{"compound": "hexagonal BN (boron nitride)", "space_group": "P6_3mc", "system": "start: r²SCAN", "method": "G0W0@r2SCAN", "smallest direct quasiparticle gap from G0W0 on top of r2SCAN [eV]": 9.93, "E_g,dir − E_g (G0W0 on r2SCAN) [eV]": 2.20, "lab value": "BN (hexagonal layered, P63/mmc): smallest direct gap 6.36 eV (film, 300 K, photocurrent excitation spectroscopy)"}
{"compound": "Ba4Ce3O9(O2)", "space_group": "P-1", "method": "r2SCAN", "density [g/cm3]": 6.11, "ΔE vs. competing phases [meV per atom]": 26, "atomization energy per atom [eV per atom]": 6.03}